Experiment gives unstrained NaCl (Fm-3m) a static permittivity of 5.9. PBE+D3 predicts that rock salt NaCl (Fm3̄m) (ε_[111] = +1.5%, uniaxial) has a static dielectric constant of 6.8. When unstrained GeO2 (P42/mnm) is measured, the static permittivity is 14.5 (single crystal, in the basal plane, infrared reflectance). DFT-PBE predicts that rutile GeO2 (P42/mnm) (-2% biaxial strain in the (001) plane) has a static dielectric constant of 13.9. Measurements on unstrained BaTiO3 (trigonal perovskite, R3m) find a static permittivity of 500 (173 to 203 K, approximate, below 100 MHz). DFT-PBE predicts that rhombohedral BaTiO₃ (R3m) (ε_[0001] = -1%, uniaxial) has a static dielectric constant of 35.0. DFT-PBE predicts that ordered Ga₀.₅Al₀.₅P (P4̄m2) (ε_biax = -0.5% in the (001) plane) has a static dielectric constant of 11.6.